Heusler MnCo2Ga (Fm-3m) / DFT-LDA / density of states within about 0.2 eV of the Fermi level: 0.604 states/eV per atom / mean Fermi velocity: 1.963 10⁵ m/s / spin polarisation near the Fermi level: 62.33 % / largest spin moment on one atom: 2.930 μB [expt.: ordered moment 3 μB (L21, for Mn)]
Sn₂Cu₃Ag₃ (Pm), +4.5% shear strain between [010] and [100] / WC / density of states within about 0.2 eV of the Fermi level: 0.289 states/eV per atom
Hf2ZrCr2N5 (I4/mmm) / WC / density of states within about 0.2 eV of the Fermi level: 0.391 states/eV per atom / spin polarisation near the Fermi level: 24.32 % / largest spin moment on one atom: 2.230 μB
fcc cobalt / DFT (PBE) / density of states within about 0.2 eV of the Fermi level: 1.180 states/eV per atom / mean Fermi velocity: 3.724 10⁵ m/s / spin polarisation near the Fermi level: -73.56 % / largest spin moment on one atom: 1.734 μB [expt.: Co (cubic close-packed (fcc), nanocrystalline, Fm-3m): ordered moment 1.8 μB (film, 21.6 nm, for Co, 300 K, SQUID magnetometry)]
RuZrSr₂O₆ (P4/mmm) / DFT-LDA (remark: not the ground state) / density of states within about 0.2 eV of the Fermi level: 0.499 states/eV per atom / largest spin moment on one atom: 0.001 μB
PtSnTe₄ (P2/m) / LDA (VWN) / density of states within about 0.2 eV of the Fermi level: 0.391 states/eV per atom
NbTiCN (R3m) / DFT-LDA / density of states within about 0.2 eV of the Fermi level: 0.338 states/eV per atom / mean Fermi velocity: 6.382 10⁵ m/s
Sn3SSe4Te (P3m1) / DFT-LDA / density of states within about 0.2 eV of the Fermi level: 0.190 states/eV per atom
AlB2-type ScB2 (P6/mmm), at 12 GPa / DFT-LDA / density of states within about 0.2 eV of the Fermi level: 0.291 states/eV per atom / mean Fermi velocity: 6.204 10⁵ m/s
MnNi2Zn (Pmmm) / r2SCAN+rVV10 / density of states within about 0.2 eV of the Fermi level: 0.358 states/eV per atom / mean Fermi velocity: 5.784 10⁵ m/s / spin polarisation near the Fermi level: -0.72 % / largest spin moment on one atom: 3.727 μB
TaN (P63/mmc), on the lattice of ZrN / DFT (PBEsol) / density of states within about 0.2 eV of the Fermi level: 0.282 states/eV per atom
Re₃B (Cmcm), -2.4% uniaxial strain along [100], other dimensions held / DFT (PBEsol) / density of states within about 0.2 eV of the Fermi level: 0.533 states/eV per atom
InBP2 (R3m), -3.6% biaxial strain in the (0001) plane / DFT (PBEsol) / density of states within about 0.2 eV of the Fermi level: 0.226 states/eV per atom / mean Fermi velocity: 4.648 10⁵ m/s
AgAu₂Ge (Amm2) / r2SCAN+rVV10 / density of states within about 0.2 eV of the Fermi level: 0.332 states/eV per atom
FeNiTe2 (P-3m1), -1.2% biaxial strain in the (11-20) plane / DFT (PBEsol) / density of states within about 0.2 eV of the Fermi level: 0.931 states/eV per atom / mean Fermi velocity: 3.085 10⁵ m/s / energy relative to the unstrained cell: 3.401 meV/atom / mean in-plane stress, positive in tension: -2.641 GPa
NiPtRuSi₆ (P3m1) / DFT-LDA / density of states within about 0.2 eV of the Fermi level: 0.256 states/eV per atom
GaVP (P-62m) / DFT-LDA / density of states within about 0.2 eV of the Fermi level: 0.734 states/eV per atom
Heusler MnNi₂Sb (Fm-3m) / r2SCAN meta-GGA / density of states within about 0.2 eV of the Fermi level: 0.482 states/eV per atom / mean Fermi velocity: 5.016 10⁵ m/s / spin polarisation near the Fermi level: -14.54 % / largest spin moment on one atom: 3.732 μB
Y3TlP4 (Pm-3m) / WC / density of states within about 0.2 eV of the Fermi level: 0.258 states/eV per atom
TaTiO₄ (Cmmm), at 5 GPa / LDA+U / density of states within about 0.2 eV of the Fermi level: 0.457 states/eV per atom / spin polarisation near the Fermi level: 50.46 % / largest spin moment on one atom: 0.390 μB
BiS3 (R3m) / DFT (PBEsol) / density of states within about 0.2 eV of the Fermi level: 0.531 states/eV per atom / mean Fermi velocity: 4.015 10⁵ m/s
L12 Rh₃Th / r2SCAN meta-GGA / density of states within about 0.2 eV of the Fermi level: 0.835 states/eV per atom / mean Fermi velocity: 4.617 10⁵ m/s / shear modulus (Hill average): 78.59 GPa / Young's modulus (Hill average): 206.3 GPa / elastic constant C11: 276.0 GPa / elastic constant C12: 137.0 GPa
Al₂NiRu (P4/mmm) / LDA (VWN) / density of states within about 0.2 eV of the Fermi level: 0.347 states/eV per atom / mean Fermi velocity: 5.395 10⁵ m/s
nickel (Fm-3m) / DFT (PBE) / density of states within about 0.2 eV of the Fermi level: 1.548 states/eV per atom / mean Fermi velocity: 3.024 10⁵ m/s / spin polarisation near the Fermi level: -78.38 % / largest spin moment on one atom: 0.643 μB [expt.: ordered moment 0.6 μB (for Ni, reduced to saturation at 0 K)]
ScNbS4 (P2/m) / PBE+D3(BJ) / density of states within about 0.2 eV of the Fermi level: 0.133 states/eV per atom
InFeNP (Pmm2), +3% biaxial strain in the (001) plane / DFT (PBEsol) / density of states within about 0.2 eV of the Fermi level: 0.637 states/eV per atom / mean Fermi velocity: 3.322 10⁵ m/s / energy relative to the unstrained cell: 17.53 meV/atom / mean in-plane stress, positive in tension: 5.850 GPa
dyscrasite (Ag₃Sb) (Pmm2), +1% uniaxial strain along [001] / DFT (PBEsol) / density of states within about 0.2 eV of the Fermi level: 0.280 states/eV per atom / mean Fermi velocity: 9.467 10⁵ m/s / energy relative to the unstrained cell: 0.271 meV/atom / uniaxial stress, positive in tension: 0.556 GPa
FePd₃ (C2/m), on the lattice of Ni3Fe / DFT (PBE) / density of states within about 0.2 eV of the Fermi level: 0.932 states/eV per atom / mean Fermi velocity: 3.596 10⁵ m/s / spin polarisation near the Fermi level: -21.30 % / largest spin moment on one atom: 2.717 μB [expt.: unstrained FePd3 (ordered, Pm-3m): ordered moment 3.1 μB (for Fe)]
TiSeTe, two-dimensional crystal, on the lattice of MoSeTe / DFT (PBE) / density of states within about 0.2 eV of the Fermi level: 0.770 states/eV per atom
Ba2SiVS6 (P-3m1) / DFT (PBEsol) / density of states within about 0.2 eV of the Fermi level: 0.375 states/eV per atom / spin polarisation near the Fermi level: 97.26 % / largest spin moment on one atom: 0.978 μB
BaSb₂ (P2₁/m), +3% biaxial strain in the (001) plane / r2SCAN meta-GGA / density of states within about 0.2 eV of the Fermi level: 0.124 states/eV per atom / energy relative to the unstrained cell: 11.49 meV/atom / mean in-plane stress, positive in tension: 1.651 GPa
Fe₄DyLu (F-43m) / DFT (PBE) / density of states within about 0.2 eV of the Fermi level: 1.908 states/eV per atom / spin polarisation near the Fermi level: 55.44 % / largest spin moment on one atom: 5.101 μB